Simulation summary

Q: What does HSE06 give for triclinic scandium disilicate (space group #2)?
A: The computed minimum direct band gap is 5.97 eV.

Q: What does HSE06 give for Sr3CdO4 (space group Cmmm)?
A: The computed minimum direct band gap is 3.80 eV and the computed electronic band gap Eg with SOC included is 3.61 eV.

Task: estimate the HSE06 result for orthorhombic ScSbS3 (space group #62).
Answer: computed minimum direct band gap 2.25 eV, computed electronic band gap Eg with SOC included 2.16 eV, mass density 3.68 g/cc and energy above the convex hull of competing phases -2 meV per atom

Q: What does HSE06 give for orthorhombic Pb3NaCl7 (space group #63)?
A: The computed minimum direct band gap is 4.44 eV.

Q: What does HSE06 give for rhombohedral Cs6OBr4 (space group #167)?
A: The computed minimum direct band gap is 3.14 eV.

Task: estimate the HSE06 result for BaCa2(AsO4)2 (space group R-3).
Answer: computed minimum direct band gap 6.14 eV

Q: What does HSE06 give for BeAl2GeN4 (space group I-42m)?
A: The computed minimum direct band gap is 4.52 eV and the computed electronic band gap Eg with SOC included is 4.51 eV.

Task: estimate the HSE06+D3 result for monoclinic SnCdSbP (space group #9).
Answer: computed minimum direct band gap 0.79 eV, computed electronic band gap Eg with SOC included 0.71 eV, mass density 5.61 g/cc and energy above the convex hull of competing phases 29 meV per atom

Task: estimate the HSE06 result for tetragonal AlCs2HF4 (space group #123).
Answer: computed minimum direct band gap 6.28 eV

Q: What does r²SCANh give for lanthanum stannate pyrochlore?
A: The computed minimum direct band gap is 4.41 eV, the computed electronic band gap Eg with SOC included is 4.40 eV, the mass density is 6.80 g/cc and the energy above the convex hull of competing phases is -121 meV per atom.
In experiments on it, the optical gap is 3.93 eV (cubic, hydrothermal powder, 13 nm crystallites, from absorption edge, UV-vis diffuse reflectance).

Task: estimate the HSE06 result for tetragonal Mg3CuO4 (space group #139).
Answer: computed minimum direct band gap 1.88 eV

Task: estimate the HSE06 result for Na2ZnRhO4 (space group P2/m).
Answer: computed minimum direct band gap 1.02 eV, mass density 5.36 g/cc and energy above the convex hull of competing phases 14 meV per atom

Task: estimate the HSE06 result for monoclinic calcium orthovanadate (space group #15).
Answer: computed minimum direct band gap 5.11 eV
Experimentally, Ca3V2O8 (R3c) has an optical gap of 3.5 eV (fundamental absorption boundary, optical absorption).

Q: What does HSE06 give for monoclinic dysprosium niobate (space group #15) (remark: 4f levels left out)?
A: The computed minimum direct band gap is 5.38 eV.
In experiments on DyNbO4 (C2/c), the optical gap is 4.93 eV (from a fit with excitons, not a Tauc plot, at room temperature, by diffuse reflectance, on a powder).

Q: What does HSE06 give for tetragonal InMg2AgS4 (space group #121)?
A: The computed minimum direct band gap is 2.85 eV and the computed electronic band gap Eg with SOC included is 2.84 eV.

Q: What does HSE06 give for tetragonal Cu2BaO2 (space group #141)?
A: The computed minimum direct band gap is 2.59 eV and the computed electronic band gap Eg with SOC included is 2.56 eV.

Task: estimate the r²SCANh result for triclinic Al7AsTe16O44 (space group #1).
Answer: computed minimum direct band gap 3.75 eV, computed electronic band gap Eg with SOC included 3.65 eV, mass density 5.07 g/cc and energy above the convex hull of competing phases 21 meV per atom

Task: estimate the HSE06 result for scheelite SrWO4 (space group I41/a).
Answer: computed minimum direct band gap 6.05 eV and computed electronic band gap Eg with SOC included 6.01 eV

Task: estimate the HSE06 result for monoclinic Sn4(CO3)Br6·H2O (space group #11).
Answer: computed minimum direct band gap 3.47 eV

Task: estimate the HSE06 result for rhombohedral Bi6O8S (space group #148).
Answer: computed minimum direct band gap 3.18 eV and computed electronic band gap Eg with SOC included 2.64 eV

Task: estimate the HSE06 result for tetragonal In4Sb3As (space group #121).
Answer: computed minimum direct band gap 0.30 eV and computed electronic band gap Eg with SOC included 0.07 eV

Task: estimate the r²SCAN+U result for triclinic manganese molybdate (space group #2).
Answer: computed minimum direct band gap 2.67 eV and computed electronic band gap Eg with SOC included 2.66 eV

Q: What does r²SCAN+U give for Pt2CrTaO8 (space group Immm)?
A: The computed minimum direct band gap is 0.72 eV and the computed electronic band gap Eg with SOC included is 0.81 eV.

Q: What does HSE06 give for orthorhombic Nd2BaO4 (space group #62) (remark: 4f levels left out)?
A: The computed minimum direct band gap is 4.54 eV and the computed electronic band gap Eg with SOC included is 4.53 eV.